First-principles data

crystal  space group  system  method  theoretical band-gap energy [eV]  experiment
trigonal BaSi2  P-3m1  -1% uniaxial strain along [1-100]  DFT-HSE06  0.00  unstrained BaSi2 (Pnma): band gap = 1.3 eV
ordered In0.2Ga0.8N  Cm  -  DFT-r2SCAN  1.39  In0.2Ga0.8N (alloy, P63mc): band gap = 2.58 eV (film, 51 nm, band-edge photoluminescence peak)